Computed values

cubic indium phosphide in F-43m, ε_biax = -0.5% in the (001) plane by Vashishta (force field) => atomic volume 25 A^3/atom [lab value: unstrained InP (F-43m): volume 25.03 Å³/atom (diffraction)]
Cr (chromium) in Im-3m by DFT (PBE) => atomic volume 12 A^3/atom [lab value: volume 11.99 Å³/atom (diffraction)]
CSi2 in I-4m2 by DFT (PBEsol) => atomic volume 13 A^3/atom
L11 PtCu in R-3m, at 6 GPa by MEAM (force field) => atomic volume 13 A^3/atom